Simulation summary

anti-ReO3 Cu<sub>3</sub>N by DFT-LDA → G<sub>H</sub> 43.47 GPa, aggregate Young's modulus Y (VRH) 118.4 GPa, second-order elastic constant C<sub>11</sub> 301.5 GPa, second-order elastic constant C<sub>12</sub> 64.39 GPa, second-order elastic constant C<sub>44</sub> 18.75 GPa, ν<sub>VRH</sub> 0.362
SrCu [P6<sub>3</sub>/mmc, No. 194] by PET-OMAD-S (machine-learned potential) → G<sub>H</sub> 12.57 GPa, aggregate Young's modulus Y (VRH) 32.16 GPa, second-order elastic constant C<sub>11</sub> 50.47 GPa, second-order elastic constant C<sub>12</sub> 18.56 GPa, second-order elastic constant C<sub>13</sub> 8.97 GPa, second-order elastic constant C<sub>33</sub> 45.77 GPa
Ca<sub>2</sub>AlTaO<sub>6</sub> [Fm-3m, No. 225] by GGA-PBEsol → G<sub>H</sub> 109.7 GPa, aggregate Young's modulus Y (VRH) 275.9 GPa, second-order elastic constant C<sub>11</sub> 350.2 GPa, second-order elastic constant C<sub>12</sub> 108.9 GPa, second-order elastic constant C<sub>44</sub> 103.0 GPa
LiCu<sub>3</sub> [Pm-3m, No. 221] by SevenNet-l3i5 (machine-learned potential) → G<sub>H</sub> 36.22 GPa, aggregate Young's modulus Y (VRH) 97.35 GPa, second-order elastic constant C<sub>11</sub> 128.2 GPa, second-order elastic constant C<sub>12</sub> 91.83 GPa, second-order elastic constant C<sub>44</sub> 57.26 GPa, ν<sub>VRH</sub> 0.344
SrSnS<sub>3</sub> [Cmcm, No. 63] by DFT-LDA → G<sub>H</sub> 27.16 GPa, aggregate Young's modulus Y (VRH) 71.46 GPa, ν<sub>VRH</sub> 0.316, aggregate compressional wave velocity V<sub>P</sub> 4.715 km s⁻¹, aggregate shear-wave velocity V<sub>S</sub> 2.447 km s⁻¹, Debye temperature from elastic constants 290.4 K
ordered Hg<sub>0.25</sub>Zn<sub>0.75</sub>Se<sub>0.5</sub>Te<sub>0.5</sub> [Pmm2, No. 25] by r2SCAN meta-GGA → G<sub>H</sub> 22.46 GPa, aggregate Young's modulus Y (VRH) 59.10 GPa, ν<sub>VRH</sub> 0.316, aggregate compressional wave velocity V<sub>P</sub> 3.663 km s⁻¹, aggregate shear-wave velocity V<sub>S</sub> 1.900 km s⁻¹
HfNiPb [Pnma] by PET-OMat-S (machine-learned potential) → G<sub>H</sub> 28.51 GPa, aggregate Young's modulus Y (VRH) 76.01 GPa, ν<sub>VRH</sub> 0.333, aggregate compressional wave velocity V<sub>P</sub> 2.998 km s⁻¹, aggregate shear-wave velocity V<sub>S</sub> 1.500 km s⁻¹, Debye temperature from elastic constants 186.4 K
IrAuS4 [P2/m] by r2SCAN meta-GGA → G<sub>H</sub> 49.73 GPa, aggregate Young's modulus Y (VRH) 120.3 GPa, ν<sub>VRH</sub> 0.210, aggregate compressional wave velocity V<sub>P</sub> 4.231 km s⁻¹, aggregate shear-wave velocity V<sub>S</sub> 2.565 km s⁻¹
NaCl-type GaAs, same cell size and shape as GaP by PET-MAD-S 1.6 (machine-learned potential) → G<sub>H</sub> 52.82 GPa, aggregate Young's modulus Y (VRH) 141.5 GPa, second-order elastic constant C<sub>11</sub> 295.8 GPa, second-order elastic constant C<sub>12</sub> 72.00 GPa, second-order elastic constant C<sub>44</sub> 30.26 GPa, ν<sub>VRH</sub> 0.339; vs observed: unstrained GaAs (F-43m): shear modulus 46.6 GPa, Young's modulus 117 GPa, Poisson's ratio 0.244 (isotropic average of measured elastic constants)
FrKNaBi [P-3m1], on the lattice of FrKNaSb by GGA-PBEsol → G<sub>H</sub> 7.92 GPa, aggregate Young's modulus Y (VRH) 19.95 GPa, second-order elastic constant C<sub>11</sub> 29.36 GPa, second-order elastic constant C<sub>12</sub> 10.71 GPa, second-order elastic constant C<sub>13</sub> 9.08 GPa, second-order elastic constant C<sub>33</sub> 15.13 GPa
Mg<sub>2</sub>ScTaO<sub>6</sub> [R3, No. 146] by MACE-MPA-0 (machine-learned potential) → G<sub>H</sub> 86.81 GPa, aggregate Young's modulus Y (VRH) 220.0 GPa, second-order elastic constant C<sub>11</sub> 283.6 GPa, second-order elastic constant C<sub>12</sub> 109.3 GPa, second-order elastic constant C<sub>13</sub> 94.41 GPa, second-order elastic constant C<sub>33</sub> 256.1 GPa
RuCo<sub>6</sub> [C2/m, No. 12] by MACE-MPA-0 (machine-learned potential) → G<sub>H</sub> 106.2 GPa, aggregate Young's modulus Y (VRH) 270.5 GPa, ν<sub>VRH</sub> 0.273, aggregate compressional wave velocity V<sub>P</sub> 6.008 km s⁻¹, aggregate shear-wave velocity V<sub>S</sub> 3.355 km s⁻¹, Debye temperature from elastic constants 493.6 K
Te2AsPCl2 [Cm] by PET-MAD-S 1.6+D3(BJ) (machine-learned potential) → G<sub>H</sub> 14.44 GPa, aggregate Young's modulus Y (VRH) 34.32 GPa, ν<sub>VRH</sub> 0.188
In<sub>2</sub>B<sub>4</sub>PSb<sub>5</sub> [Cm, No. 8] by PET-OMat-S (machine-learned potential) → G<sub>H</sub> 37.57 GPa, aggregate Young's modulus Y (VRH) 95.01 GPa, ν<sub>VRH</sub> 0.265, empirical Vickers hardness estimate 5.672 GPa, aggregate compressional wave velocity V<sub>P</sub> 4.520 km s⁻¹, aggregate shear-wave velocity V<sub>S</sub> 2.557 km s⁻¹
Ba<sub>4</sub>HgPb<sub>2</sub> [R-3m, No. 166] by SevenNet-l3i5 (machine-learned potential) → G<sub>H</sub> 9.28 GPa, aggregate Young's modulus Y (VRH) 24.40 GPa, second-order elastic constant C<sub>11</sub> 34.72 GPa, second-order elastic constant C<sub>12</sub> 16.84 GPa, second-order elastic constant C<sub>13</sub> 14.64 GPa, second-order elastic constant C<sub>33</sub> 36.25 GPa
Hf3ZrO8 [Cc] by SevenNet-0+D3(BJ) (machine-learned potential) → G<sub>H</sub> 83.84 GPa, aggregate Young's modulus Y (VRH) 219.5 GPa, Γ-point frequency of the computational cell's topmost phonon branch 666.4 cm⁻¹, energy difference ΔE with respect to the Pm ordered configuration 0.001 meV/atom, ν<sub>VRH</sub> 0.309, aggregate compressional wave velocity V<sub>P</sub> 5.388 km s⁻¹